Simulation summary

We ran r²SCAN+rVV10, quasi-harmonic to first order on monoclinic CsAsS3 [No. 12] and found that its r²SCAN orientation-averaged coefficient of linear thermal expansion at room temperature is 35.8 10⁻⁶/K, its mode-averaged Grüneisen parameter at room temperature calculated with the r²SCAN functional is 1.25 and its thermal pressure coefficient αK_T at room temperature calculated with r²SCAN is 1.53 MPa/K.

We ran r²SCAN, quasi-harmonic to first order on karrooite (Ti2MgO5) and found that its r²SCAN orientation-averaged coefficient of linear thermal expansion at room temperature is 7.2 10⁻⁶/K, its linear thermal expansivity α averaged from 300 K to 1000 K using the r2SCAN meta-GGA is 8.8 10⁻⁶/K, its mode-averaged Grüneisen parameter at room temperature calculated with the r²SCAN functional is 1.38, its thermal pressure coefficient αK_T at room temperature calculated with r²SCAN is 3.69 MPa/K, its r2SCAN lattice thermal expansion coefficient (1/a)(da/dT) at room temperature is 3.2 10⁻⁶/K and its αb (300 K, r2SCAN) is 7.4 10⁻⁶/K. Experiment gives it a linear thermal expansion coefficient of 8.22 10⁻⁶/K (298 to 773 K) and a linear thermal expansion coefficient of 10.2 10⁻⁶/K (pseudobrookite, 298 to 873 K, in situ neutron powder diffraction).

We ran r²SCAN, quasi-harmonic to first order on hexagonal PbInNb12Si4C6 [No. 174] and found that its r²SCAN orientation-averaged coefficient of linear thermal expansion at room temperature is 6.6 10⁻⁶/K, its linear thermal expansivity α averaged from 300 K to 1000 K using the r2SCAN meta-GGA is 7.5 10⁻⁶/K, its mode-averaged Grüneisen parameter at room temperature calculated with the r²SCAN functional is 1.57 and its thermal pressure coefficient αK_T at room temperature calculated with r²SCAN is 3.70 MPa/K.

When MgNbIrZn [F-43m] is calculated with r²SCAN, quasi-harmonic to first order, the r²SCAN orientation-averaged coefficient of linear thermal expansion at room temperature is 9.3 10⁻⁶/K, the linear thermal expansivity α averaged from 300 K to 1000 K using the r2SCAN meta-GGA is 9.7 10⁻⁶/K, the mode-averaged Grüneisen parameter at room temperature calculated with the r²SCAN functional is 1.90 and the thermal pressure coefficient αK_T at room temperature calculated with r²SCAN is 4.71 MPa/K.

When orthorhombic MgZnAlO5B [No. 55] is calculated with r²SCAN, quasi-harmonic to first order, the r²SCAN orientation-averaged coefficient of linear thermal expansion at room temperature is 8.0 10⁻⁶/K, the linear thermal expansivity α averaged from 300 K to 1000 K using the r2SCAN meta-GGA is 9.8 10⁻⁶/K, the mode-averaged Grüneisen parameter at room temperature calculated with the r²SCAN functional is 1.42 and the thermal pressure coefficient αK_T at room temperature calculated with r²SCAN is 4.27 MPa/K.

When trigonal AlCuLi [No. 156] is calculated with r²SCAN, quasi-harmonic to first order, the r²SCAN orientation-averaged coefficient of linear thermal expansion at room temperature is 19.0 10⁻⁶/K, the mode-averaged Grüneisen parameter at room temperature calculated with the r²SCAN functional is 1.61 and the thermal pressure coefficient αK_T at room temperature calculated with r²SCAN is 4.42 MPa/K.

When orthorhombic NiCo2Nb2TiSi3 [No. 62] is calculated with r²SCAN, quasi-harmonic to first order, the r²SCAN orientation-averaged coefficient of linear thermal expansion at room temperature is 7.2 10⁻⁶/K, the linear thermal expansivity α averaged from 300 K to 1000 K using the r2SCAN meta-GGA is 8.0 10⁻⁶/K, the mode-averaged Grüneisen parameter at room temperature calculated with the r²SCAN functional is 1.67 and the thermal pressure coefficient αK_T at room temperature calculated with r²SCAN is 4.58 MPa/K.